DFT results

| formula | symmetry | system | theory | V/N [Å³/atom] | experiment |
|---|---|---|---|---|---|
| rhombohedral ScZnAlO₄ | No. 160 | +1% biaxial strain in the (0001) plane | MACE-MPA-0 (machine-learned potential) | 11.3 | - |
| trigonal SrMg₂Sb₂ | No. 164 | - | SevenNet-l3i5 (machine-learned potential) | 30.9 | volume = 29.96 Å³/atom (diffraction) |